First-principles data

r²SCAN+rVV10 run on K3Ge(OH)S3·H2O(101) (space group P-1, triclinic) finished: surface energy per unit area = 0.34 J m-2
r²SCAN+rVV10 run on tetragonal ReSi2 finished: ρ = 10.33 g/cm3, cohesive energy Ec = 6.05 eV/atom, D(EF) = 0.393 per eV per atom [experiment: density = 10.71 g/cm³ (tetragonal, MoSi2 type)]
DFT (r2SCAN) run on Al3CuHf2(11-23) (space group R-3m, rhombohedral) finished: surface energy per unit area = 1.97 J m-2
r²SCAN+rVV10 run on YFe2SiC (space group Cmcm) finished: enthalpy of formation = -0.46 eV/atom
DFT (r2SCAN) run on CaMg8Pd4 (space group I4/mmm, tetragonal) finished: net spin moment = 0.00 μ_B/atom
DFT (r2SCAN) run on Ba4Nb2O9 (space group P321, trigonal) finished: shear modulus = 34 GPa, Young's modulus of elasticity = 90 GPa
DFT (r2SCAN) run on GaSc2Te (space group C2/m, monoclinic) finished: V/N = 24.2 Å^3/atom
DFT (r2SCAN) run on Zr4GaN2 (space group P63/mmc), (10-12) surface finished: surface energy per unit area = 1.94 J m-2
TASK run on BaO6SrWZn (space group F-43m, cubic) finished: calculated E_gap = 3.77 eV [experiment: BaO6SrWZn (Fm-3m): band gap = 3.5 eV (powder, 295 K, diffuse reflectance)]
DFT (r2SCAN) run on AlFe (space group P4/mmm, tetragonal) finished: V/N = 12.6 Å^3/atom [experiment: AlFe (Pm-3m): volume = 12.32 Å³/atom (diffraction)]
DFT (r2SCAN) run on BaHg(110) (space group Pm-3m, cubic) finished: surface energy per unit area = 0.46 J m-2
DFT (r2SCAN) run on BGeNi4 (space group P21/m, monoclinic) finished: calculated E_gap = 0.00 eV
DFT (r2SCAN) run on CuPbTm(0001) (space group P63mc, hexagonal) finished: surface energy per unit area = 1.41 J m-2
DFT (r2SCAN) run on MoNiP (space group P-62m), (11-21) surface, no spin finished: surface energy per unit area = 1.86 J m-2
r²SCAN+U run on schafarzikite-type MnO4Sb2 finished: largest site-resolved magnetic moment = 4.21 μ_B, magnetic polarization J = 0.00 T, energetic preference for ferromagnetism over the lowest-lying alternative ordering = -26 meV per magnetic atom [experiment: ordered moment = 4.52 μB (for Mn, neutron powder diffraction)]
DFT (r2SCAN) run on Bi3(TeO6)(BO3) (space group P63), neutral O vacancy, O-rich finished: energy of formation = 2.53 eV